C14H12F4I2N2 (P21/c): theory against experiment

### Volume
| source | value | notes |
|---|---|---|
| rVV10 | 11.59 Å³/atom | calculated |
| HSE06+D3 | 11.97 Å³/atom | calculated |
| DFT-LDA | 10.82 Å³/atom | calculated |
| PET-MAD-S 1.6+D3(BJ) (machine-learned potential) | 11.79 Å³/atom | calculated |
| r2SCAN+D3(BJ) | 11.7 Å³/atom | calculated |
| experiment | 12.43 Å³/atom | 123 K, diffraction |